Formula, Symmetry, Case, experiment, Theory, Calculated bandgap energy [eV]
monoclinic Ga₃Te₂Se, "Cm, no. 8", "atomically thin sheet, 1 layer", "Ga3Te2Se (alloy, C2/m): band gap = 1.78 eV (nanostructure, room-temperature photoluminescence)", HSE06@PBE, 2.18